YSnSe2Cl (Pnma), no spin
functional: PBE
volume per atom: 31.8 Å³ per atom

Tl2WBr6 (I4/m)
functional: r2SCAN+rVV10
volume per atom: 30.1 Å³ per atom

EuMnSbH (P4/nmm)
functional: r2SCAN
volume per atom: 20.1 Å³ per atom

caesium germanium bromide (Pmn2_1)
functional: r2SCAN+rVV10
volume per atom: 37.3 Å³ per atom

P2O2F4 (P2_1)
functional: PBE+D3
volume per atom: 16.4 Å³ per atom

Li2ZrAu (F-43m)
functional: r2SCAN
volume per atom: 17.0 Å³ per atom

CsMnBr3 (P63/mmc)
functional: r2SCAN
volume per atom: 33.1 Å³ per atom
lab value: volume 32.76 Å³/atom (diffraction)

CaAu2Si2 (I4/mmm)
functional: r2SCAN
volume per atom: 18.9 Å³ per atom
lab value: volume 18.70 Å³/atom (diffraction)

Tl2PtI6 (P2_1/c)
functional: r2SCAN+rVV10
volume per atom: 36.0 Å³ per atom

famatinite Cu3SbS4
functional: r2SCAN
volume per atom: 19.4 Å³ per atom
lab value: volume 19.55 Å³/atom (diffraction)

caesium dichloroiodide (Pbcn)
functional: r2SCAN+rVV10
volume per atom: 37.9 Å³ per atom
lab value: CsICl2 (R-3m): volume 35.27 Å³/atom (diffraction)

Er4Rh7In6 (Im-3m)
functional: PBE
volume per atom: 19.8 Å³ per atom